DFT results

Within r2SCAN, aluminum orthophosphate (space group C222, #21) (remark: without LO-TO splitting) is found to have a highest zone-center phonon frequency of 1256 cm⁻¹. P$_2$PoS$_5$Sr$_2$ (space group P$\bar{1}$, #2) was studied in r2SCAN, where its density equals 3.86 g/cm³, its energy above competing phases equals 67 meV/atom and its cohesive energy equals 3.91 eV/atom. Within r2SCAN+U, BiFeO3 (space group Ima2) is found to have a largest altermagnetic splitting of 0.33 eV, a mean altermagnetic splitting of 0.057 eV and a lead of the best altermagnetic order over the best other of 53.7 meV per magnetic atom. Within r2SCAN, yttrium scandate (space group R$\bar{3}$, #148) is found to have a density of 4.63 g/cm³, an energy above competing phases of 61 meV/atom and a cohesive energy of 7.14 eV/atom. Measurements on YScO3 (perovskite, Pnma) find a density of 4.931 g/cm³ (from unit-cell volume). Within r2SCAN+U, Ba$_2$LuO$_6$U (space group Fm$\bar{3}$m, #225) is found to have a shear modulus of 71 GPa and a Young's modulus of 180 GPa. Within r2SCAN, Pt5AlSb (space group P4/mmm) is found to have a shear modulus of 70.9 GPa and a Young's modulus of 190 GPa. Mn5SbTe8 (space group R-3m) was studied in HSE06, where its calculated least direct gap equals 0.75 eV. cesium manganese iodide (space group P6$_3$/mmc, #194) was studied in PBE, where its largest atomic moment equals 4.40 μB, its magnetisation equals 0.00 T and its lead of parallel spins over the best other order equals -46 meV per magnetic atom. Experimentally, it has an ordered moment of 3.7 μB (powder, for Mn, neutron diffraction).